[HSE06] AgAu2Sb (P4/mmm), cell parameters taken from InAu2Sb (remark: doubtful): density of states within about 0.2 eV of the Fermi level = 0.290 states/eV per atom, mean Fermi velocity = 12.42 10⁵ m/s
[vdW-DF2] magnesium metaphosphate (MgP2O6) (P-31m): elastic constant C33 = 226.6 GPa, elastic constant C44 = 66.29 GPa, Poisson's ratio (Hill average) = 0.229, longitudinal speed of sound in a polycrystal = 9.055 km/s, transverse speed of sound in a polycrystal = 5.368 km/s, elastic Debye temperature = 845.7 K
[GGA-PBEsol] ZnVO3 (C2/c), (001)-layered antiferromagnetic order: density of states within about 0.4 eV of the Fermi level = 0.590 states/eV per atom, largest spin moment on one atom = 1.153 μB, energy relative to the ferromagnetic start = 76.18 meV per V atom
[PET-MAD-S 1.6 (machine-learned potential)] CaMoO4 (I41/a), at 16 GPa: volume = 11.3 Å³ per atom [expt.: CaMoO4 (I41/a) at ambient pressure: volume = 12.98 Å³/atom (diffraction)]